DFT results

We ran DFT-PBEsol on orthorhombic TiSnPb2S6 in Amm2 (at 2 GPa) and found that its mean atomic volume is 22.8 Å³ per atom.

We ran EAM (force field) on hcp metallic silver (hcp (A3) input geometry) and found that its ΔE relative to R-3m is 0.13 meV per atom.

When a sheet of ZrSSe is calculated with HSEsol, the calculated min. direct gap is 1.362 eV.

We ran optB88-vdW on α-gallium sesquioxide in R-3c (biaxially strained by +1.5% in the (0001) plane) and found that its hole eff. mass (directional harmonic avg.) is 1.522 m_e.

We ran DFT-PBEsol on YVO3 in Imma (-1% uniaxial strain along [010]) and found that its calculated VBM–CBM gap is 0.00 eV. When unstrained YVO3 (orthorhombic perovskite, G-type spin and C-type orbital order, Pnma) is measured, the band gap is 1.5 eV (single crystal, 10 K, reflectivity with Kramers-Kronig analysis).

When orthorhombic In2Sc2YN5 in Cmmm is calculated with DFT-PBE, the effective mass of electrons is 0.12 m_e.

When orthorhombic Ti2ZrMoSi4 in Pmmm (lattice fixed to that of HfZrTi2Si4) is calculated with DFT-r2SCAN, the average DOS within approximately ±0.2 eV of the Fermi level is 0.506 states/eV per atom.

When KBiSn2O6 in C2/m is calculated with MACE-MPA-0 (machine-learned potential), the Hill shear modulus is 27.52 GPa, the Hill-averaged Young's modulus is 73.70 GPa, the Hill-averaged Poisson ratio is 0.339, the polycrystalline longitudinal elastic wave velocity vl is 4.670 km s⁻¹, the shear sound speed (polycrystalline) is 2.304 km s⁻¹ and the Debye temperature (elastic) is 290.5 K.

When orthorhombic PtNa2O2 in Immm ([001] axis strained uniaxially by +1%) is calculated with rev-vdW-DF2, the calculated VBM–CBM gap is 1.41 eV.

When AgScBr4 in R-3m is calculated with PBE+D3(BJ), the density is 5.117 g/cm3, the mean nearest-neighbour distance is 2.740 angstrom, the unit-cell parameter a is 3.821 angstrom, the c-axis lattice parameter is 36.37 angstrom and the mean distance d_avg of the 6 nearest atoms from the Sc site is 2.718 angstrom.

When rhombohedral iron platinum (FePt) in R-3m is calculated with EAM (force field), the mean atomic volume is 12.6 Å³ per atom. Experiment gives FePt (P4/mmm) a volume of 13.70 Å³/atom (diffraction).

When rhombohedral ordered GeS1.75Se0.25 in R3m is calculated with DFT-PBE (remark: doubtful: the gap is so narrow that the bands may be crossed or inverted), the calculated min. direct gap is 0.180 eV.

When cubic Al3Co in Pm-3m ([111] axis strained uniaxially by +3%) is calculated with DFT-PBEsol (remark: doubtful), the average electron speed at the Fermi level is 5.417 10⁵ m/s and the tension-positive uniaxial stress is 4.519 GPa.

We ran DFT-r2SCAN on trigonal ordered Ga0.375Al0.625As in P3m1 (12% unlike-species pairs, P3m1 ordering) and found that its configurational energy relative to the ordered P3m1 structure containing 25% unlike pairs is -0.678 meV per atom.

We ran mBJ on γ-trisilicon tetranitride (biaxially strained by -1.6% in the (001) plane) and found that its calculated min. direct gap is 4.734 eV. As measured, unstrained Si3N4 (cubic spinel, Fd-3m) has a band gap of 4.8 eV (powder, soft X-ray absorption and emission spectroscopy).

When tetragonal CoRuSi4 in P4/mmm is calculated with SevenNet-0 (machine-learned potential), the enthalpy of formation is -0.43 eV/atom.

When a 2D sheet of gallium monosulfide (GaS) is calculated with PBE0@PBE, the calculated VBM–CBM gap is 4.04 eV.

We ran DFT-PBEsol on trigonal ordered Mg0.5Zn0.5O in P3m1 (33% unlike-species pairs, P3m1 ordering) (remark: doubtful: it includes the strain energy of another functional's geometry) and found that its enthalpy of formation is -2.05 eV/atom.

We ran DFT-PBEsol on tetragonal NiCoPd in I4mm (lattice fixed to that of FeCoNi) and found that its magnetization M is 0.90 μB/atom.

We ran WC on tetragonal Ru4MoTaTi2 in P4/mmm and found that its calculated VBM–CBM gap is 0.00 eV.

When rhombohedral ordered Ge0.2Sn0.8 in R-3m ([010] axis strained uniaxially by +1.2%) is calculated with GFN1-xTB (tight binding), the mean atomic volume is 31.9 Å³ per atom.

We ran DFT (LDA) on orthorhombic ordered Ga0.5Al0.5N in Pmc21 (remark: doubtful: it includes the strain energy of another functional's geometry) and found that its enthalpy of formation is -1.29 eV/atom.

We ran DFT-r2SCAN on tetragonal Mn3ScBa2O8 in P4/mmm and found that its calculated gap between occupied and unoccupied bands at the sampled k-points (may overestimate the band gap, reported as 0 below 0.1 eV) is 0.00 eV.

We ran DFT-r2SCAN on HfTiO4 in Pc and found that its calculated min. direct gap is 3.391 eV.